First-principles data

Within rev-vdW-DF2, PbReSe4 (P3m1) (at a pressure of 0.5 GPa) is found to have a volume of 23 Å^3/atom.
Within SCAN, KIn2Ga (F-43m) is found to have a volume of 26 Å^3/atom.
Within PET-OMAD-S (machine-learned potential), Y5Ni2Bi (I4/mcm) ((001) biaxial strain, ε = +1.2%) is found to have a volume of 24 Å^3/atom.
cubic perovskite cesium cadmium fluoride was studied in PBE, where its volume equals 19 Å^3/atom.
As measured, BiTe (Fm-3m) has a volume of 33.85 Å³/atom (diffraction). BiTe (Fm-3m) was studied in PET-OMAD-S (machine-learned potential), where its volume equals 33 Å^3/atom.
SrNi2Sn2 (P4/nmm) was studied in PBE, where its volume equals 21 Å^3/atom.
silver zinc tin sulfide (I-42m) was studied in r²SCAN, where its volume equals 23 Å^3/atom.
As measured, AlCu (C2/m) has a volume of 14.03 Å³/atom (diffraction). eta2-AlCu (C2/m) was studied in PET-OMat-S (machine-learned potential), where its volume equals 14 Å^3/atom.
Within PBEsol, Mn2Cu3 (C2/m) ((001) biaxial strain, ε = +3%) is found to have a volume of 12 Å^3/atom.
ScGe2NbO6 (Amm2) was studied in PET-MAD-S 1.6 (machine-learned potential), where its volume equals 14 Å^3/atom.
niobium phosphide (I41md) was studied in PET-OMAD-S (machine-learned potential), where its volume equals 16 Å^3/atom.
Measurements on YAlO3 (P63/mmc) find a volume of 12.34 Å³/atom (diffraction). yttrium orthoaluminate (R-3c) was studied in PBE, where its volume equals 10 Å^3/atom.
Ta2VC3 (I4/mmm) ((001) biaxial strain, ε = +1.5%) was studied in PET-OMat-S (machine-learned potential), where its volume equals 11 Å^3/atom.
Within PBE, CaPbPt6O8 (Pm-3) is found to have a volume of 13 Å^3/atom.
Within PBEsol, Sn2Ge3SiN8 (C2/m) is found to have a volume of 11 Å^3/atom.
CrNbCSi (R3m) ((0001) biaxial strain, ε = +1%) was studied in PBEsol, where its volume equals 12 Å^3/atom.